Computed values

## monoclinic PdSeS (space group P2_1, #4)
HSE06 results
theoretical energy gap: 1.25 eV
measured: PdSeS (PdS2 type): band gap 0.65 eV

## Ti2VMnAs2 (space group P-4m2)
r2SCAN results
theoretical energy gap: 0.00 eV

## PdSn2Bi (space group P-3m1)
r2SCAN results
theoretical energy gap: 0.00 eV

## Zn2Sn2AsP3 (space group R3m)
HSE06 results
theoretical energy gap: 0.46 eV

## orthorhombic Sr2Cu2O5 (space group Pmmm, #47)
r2SCAN results
theoretical energy gap: 0.00 eV

## wolframite-type gallium orthotantalate (space group P2/c, #13)
HSE06 results
theoretical energy gap: 5.17 eV
measured: band gap 4.61 eV (powder, diffuse reflectance)

## defect chalcopyrite CdIn2Te4 (space group I-4)
HSE06 results
theoretical energy gap: 1.66 eV
measured: band gap 1.27 eV (optical absorption)

## BiAl4Se5 (space group P1)
r2SCAN+rVV10 results
theoretical energy gap: 1.43 eV

## hexagonal LiGaGe (space group P6_3mc, #186)
HSE06 results
theoretical energy gap: 0.08 eV

## tetragonal Cu2Al3AsSe4 (space group I-4m2, #119)
r2SCAN results
theoretical energy gap: 1.14 eV

## monoclinic BaPbO2 (space group Cc, #9)
r2SCAN results
theoretical energy gap: 2.40 eV

## orthorhombic ordered Cs0.5Rb0.5S (space group Imm2, #44)
HSE06 results
theoretical energy gap: 2.77 eV

## trigonal Na3LaO3 (space group P-31m, #162)
r2SCAN results
theoretical energy gap: 3.38 eV

## orthorhombic Rb3AsSe4 (space group Pnma, #62)
DD-r2SCANH with spin-orbit coupling results
theoretical energy gap: 3.10 eV

## NiMnO2F2 (space group Cmmm)
r2SCAN+rVV10 results
theoretical energy gap: 0.77 eV

## cubic perovskite barium titanium oxide
PBE results
theoretical energy gap: 1.78 eV
measured: band gap 3.41 eV (thermal gap from high-temperature equilibrium conductivity (above 600 C), conductivity minimum vs PO2)

## hexagonal Sc2W3C5 (space group P6_3/mmc, #194)
PBE results
theoretical energy gap: 0.00 eV

## NiVF7 (space group P-1)
r2SCAN+U results
theoretical energy gap: 0.57 eV

## monoclinic TlRh2SbO6 (space group C2/m, #12)
HSE06 results
theoretical energy gap: 3.24 eV

## hexagonal Th7Pt3 (space group P6_3mc, #186)
r2SCAN results
theoretical energy gap: 0.00 eV
measured: band gap 0 eV (D10_2, a metal, no gap)

## monoclinic SrBe(OH)4 (space group C2, #5)
HSE06 results
theoretical energy gap: 6.16 eV

## cubic Be5Al3B4 (space group P-43m, #215)
PBE results
theoretical energy gap: 0.00 eV

## hexagonal CsCH3 (space group P6_3mc, #186), start: HSE06
GW (G₀W₀@HSE06) results
theoretical energy gap: 4.55 eV

## orthorhombic Fe3Ni3Al2Si12 (space group Imm2, #44)
r2SCAN results
theoretical energy gap: 0.00 eV

## monoclinic K2B3H11 (space group Cm, #8)
PBE results
theoretical energy gap: 6.07 eV

## Cr2AlB2 MAB phase
PBE results
theoretical energy gap: 0.00 eV

## B1 caesium hydride
an optimally tuned hybrid with spin-orbit coupling results
theoretical energy gap: 4.70 eV
measured: band gap 4.4 eV (at zero pressure)

## tetragonal BeGa2Se4 (space group I-4, #82)
HSE06 results
theoretical energy gap: 2.70 eV

## rhombohedral BiAlO3 (space group R3c)
HSE06 results
theoretical energy gap: 4.07 eV

## cubic BaZn4Al4 (space group F-43m, #216)
r2SCAN results
theoretical energy gap: 0.00 eV

## Cd(OH)2 (space group Cmc21)
HSE06 results
theoretical energy gap: 3.18 eV
measured: Cd(OH)2 (P-3m1): band gap 4.45 eV (nanostructure, 40 nm, optical absorption)

## trigonal Li2SnN2 (space group P-3m1, #164)
HSE06 results
theoretical energy gap: 3.31 eV